Simulation summary

r²SCAN predicts that a neutral Si vacancy in Hf2SnSiO8 (space group I-4m2) (48-atom cell, from the pure elements) (remark: doubtful: it includes the strain energy of another functional's geometry) has a formation energy of 13.94 eV.
PBE+D3(BJ) predicts that a free-standing 2D crystal of monoclinic ordered Hf0.5Zr0.5SeTe (space group Pm) (thickness of 2 layers) has a density of states within about 0.2 eV of the Fermi level of 0.207 states/eV per atom.
MACE-MPA-0 (machine-learned potential) predicts that CaMgH4 (space group P21/m) has a lowest optical phonon at the zone centre (negative if imaginary) of 101.9 cm⁻¹.
GGA-PBEsol predicts that a (110)-oriented surface of rock-salt BaS (space group Fm-3m) (11.2 Å thick) has an electron affinity of 2.20 eV. In the lab, BaS (cubic, Fm-3m) shows an electron affinity of 0.84 eV (800 K).
PET-OMAD-S+D3(BJ) (machine-learned potential) predicts that a neutral tellurium-site vacancy (site 5 of 6) in triclinic BiSb3Te6 (space group P1) (30-atom cell, chemical potentials of the pure elements) has a formation energy of 1.54 eV.
GGA-PBE gives a (101)-oriented surface of CuAl2-type CrSb2 (10.8 Å thick) a mean distance to the nearest neighbour of 2.747 Å, a distance between the film's outermost nuclei of 9.258 Å and a shortest distance between two atoms of 2.708 Å.
GGA-PBEsol gives a germanium substitutional on aluminum in tetragonal ThAl4C4 (space group I4/m) (1 in every 12 substituted) a density of states within about 0.4 eV of the Fermi level of 0.076 states/eV per atom.
PBE+D4 predicts that the (101) surface of Na2Au (space group I4/mcm) (11.0 Å film) has a density of states within about 0.2 eV of the Fermi level of 0.314 states/eV per atom.
GGA-PBEsol gives a (110)-oriented surface of cubic NiZnSb (space group F-43m) (8.3 Å thick) (remark: doubtful) a density of states within about 0.2 eV of the Fermi level of 0.531 states/eV per atom.
GGA-PBEsol gives AlBP2 (space group C2/m) a density of states within about 0.2 eV of the Fermi level of 0.087 states/eV per atom.
GGA-PBEsol predicts that a (11-20)-oriented surface of hexagonal TaMoC2 (space group P-6m2) (4.4 Å thick) has a density of states within about 0.2 eV of the Fermi level of 0.665 states/eV per atom.
PBE+D3(BJ) gives In3Ga3S2Se4 (space group Cm) a volume of 25.7 Å³/atom.
HSE06@PBE predicts that a free-standing 2D crystal of delta-GaSe (space group P6_3mc) (1L) has a theoretical band gap of 2.83 eV. In the lab, GaSe (P63mc) shows a band gap of 2.3 eV (film, 3 layers, 77 K, scanning tunnelling spectroscopy).
r2SCAN+D3(BJ) predicts that an iron substitutional on tantalum in hexagonal TaMoS2Se2 (space group P-6m2) (1 in every 4 substituted) has a density of states within about 0.4 eV of the Fermi level of 0.242 states/eV per atom.
DFT-LDA gives 2H-GaP a lattice constant a of 3.801 Å, a lattice constant c of 6.271 Å, a density of 4.262 g/cm³, a mean distance to the nearest neighbour of 2.333 Å and a shortest distance between two atoms of 2.333 Å. In experiments on GaP (P63mc), a = 3.842, c = 6.335 Å (nanostructure, synchrotron X-ray diffraction). In experiments on GaP (zincblende, F-43m), the density is 4.13 g/cm³ (300 K).
DFT-LDA predicts that trigonal ordered ZrS1.5Te0.5 (space group P3m1) (+3% biaxial strain in the (0001) plane, indexed on the ordered cell) has a density of states within about 0.4 eV of the Fermi level of 0.525 states/eV per atom.
vdW-DF gives a phosphorus substitutional on sulfur (site 1 of 2) in orthorhombic LiHS (space group Pmc2_1) (1 in every 8 substituted) a net spin moment of the cell of 1 μB and a largest spin moment on one atom of 0.686 μB.
LAK gives orthorhombic ordered Hf0.75Ti0.25O2 (space group Immm) (remark: doubtful: it includes the strain energy of another functional's geometry) a formation energy of -3.78 eV/atom.
DFT-LDA predicts that a neutral gallium-site vacancy in rhombohedral ordered Al0.5Ga0.5N (space group R-3m) (28 atoms/cell) (remark: doubtful: the moment doesn't fit the electron count, so bands are partly filled on this k-mesh) has a net spin moment of the cell of 0.611 μB and a largest spin moment on one atom of 0.054 μB.
GGA-PBEsol gives hexagonal Mo2CrN3 (space group P-6m2) a density of states within about 0.4 eV of the Fermi level of 0.649 states/eV per atom.
r2SCAN+rVV10 predicts that rhombohedral ordered Sn0.5Ge0.5S0.5Te0.5 (space group R3m) (remark: doubtful: it includes the strain energy of another functional's geometry) has a formation energy of -0.24 eV/atom.
spline MEAM (force field) gives a (110)-oriented surface of α-W (15.6 Å thick) a surface energy of 2.92 J/m2. Measurements on W (Im-3m) find a mean surface energy of 2.9 J/m².
GGA-PBE gives a (100)-oriented surface of tetragonal BaCuRuAs2 (space group I-4m2) (8.3 Å thick) a surface energy of 0.62 J/m2.
GGA-PBE predicts that the (110) surface of NbFeZn2 (space group P4/mmm) (5.8 Å film) has a density of states within about 0.2 eV of the Fermi level of 0.779 states/eV per atom, a spin polarisation near the Fermi level of -17.98 % and a largest spin moment on one atom of 2.434 μB.